Calculated properties

Formula	Space group	Case	Functional	Remark	Cell volume per atom [Å^3/atom]	experiment
SrLaFeTiO₆	F-43m	-	DFT-PBEsol	doubtful	11.1	-
In4AuSb5	R3m	-	vdW-DF	-	37.8	-
ordered Mg₀.₅Zn₀.₅O	R3m	(10-10) biaxial strain, ε = -2%	DFT-PBE	-	12.0	-
SnSb₂Se₂Te₂	R3m	-	DFT (LDA)	-	28.2	-
K₂PbF₆	Fm-3m	-	DFT-r2SCAN	-	17.2	-
MgSiP₂	P3m1	-	DFT-r2SCAN	-	21.3	MgSiP2 (I-42d): volume 20.65 Å³/atom (diffraction)
KBiTe₂	R-3m	-	DFT-PBE	-	38.1	-
Pb₆SSe₂Te₃	C2/m	(001) biaxial strain, ε = +3.6%	GFN1-xTB (tight binding)	-	27.8	-
Hf₃ReS₄Se₄	P3m1	pressure: 4 GPa	PBE+D3(BJ)	-	20.0	-
AsSbSeTe₂	C2/m	-	PBE+D3(BJ)	-	27.8	-
CdZnTe2	R3m	-1.5% biaxial strain in the (0001) plane	DFT (LDA)	-	29.3	-
ZrGeSi₂O₈	P2/m	(100) biaxial strain, ε = -1%	rigid-ion Morse (force field)	-	9.6	-
VO2	I4/mmm	-	SevenNet-0 (machine-learned potential)	-	24.8	VO2 (P21/c): volume 9.84 Å³/atom (diffraction)
RuAg	Cmmm	pressure: 6 GPa	DFT-PBEsol	-	14.7	-
Tl₂As₂SnS₆	P-3	-	PW91	-	26.8	volume 25.17 Å³/atom (diffraction)
NbRu₃O₈	Cmmm	(100) biaxial strain, ε = -2%	SevenNet-l3i5 (machine-learned potential)	-	10.9	-
ordered In₀.₅Ga₀.₅Se	I4/mcm	[100] axis strained uniaxially by +2.4%	PET-OMAD-S (machine-learned potential)	-	24.9	-
ordered In₀.₅GaAl₀.₅O₃	Cm	(001) biaxial strain, ε = -0.8%	DFT-PBE	-	11.6	-
Mn₃CoB₄	Pm	-	PET-OMat-S (machine-learned potential)	-	8.2	-
Ga₂AlSbAs₂	P3m1	-	DFT-PBE	-	25.9	-
ε-Ti₂N	P4₂/mnm	[100] axis strained uniaxially by +1.5%	MACE-MPA-0 (machine-learned potential)	-	12.4	unstrained Ti2N (P42/mnm): volume 12.37 Å³/atom (diffraction)
Pd₆GeSi₂	P-6	pressure: 3 GPa	DFT-PBE	-	14.6	-
CO₂	P6₄22	-	DFT-PBEsol	-	8.1	CO2 (Pa-3): volume 14.82 Å³/atom (150 K, diffraction)
FeVO₄	Cmmm	-	PET-OMat-S (machine-learned potential)	-	10.5	FeVO4 (Cmcm): volume 11.86 Å³/atom (diffraction)
HfTaCSi	R3m	at 10 GPa	DFT-PBEsol	-	13.8	-
Y₂Ni₂SiTe	R3m	(0001) biaxial strain, ε = -1%	PET-MAD-S 1.6 (machine-learned potential)	-	19.7	-
Pt6GeSi2	P-6	-1.5% biaxial strain in the (0001) plane	DFT-r2SCAN	-	14.8	-
BiPO4	Pbcn	-	DFT-PBE	-	12.7	BiPO4 (P21/m): volume 13.44 Å³/atom (diffraction)
8H-ZnS	-	(10-10) biaxial strain, ε = -0.5%	DFT-PBE	-	20.0	unstrained ZnS (8-layer polytype, P63mc): volume 19.71 Å³/atom (diffraction)
kyawthuite (BiSbO₄)	-	(001) biaxial strain, ε = -1%	PET-OMat-S (machine-learned potential)	-	13.7	unstrained BiSbO4 (C2/c): volume 12.86 Å³/atom (293 K, diffraction)
MnP-type FeP	-	-	SevenNet-0 (machine-learned potential)	doubtful: it relaxed to a cell whose proportions differ from the given one's by over 8%	11.4	volume 11.80 Å³/atom (diffraction)
ZrSi3O8	Fmm2	-3% uniaxial strain along [001]	DFT-PBE	-	20.7	-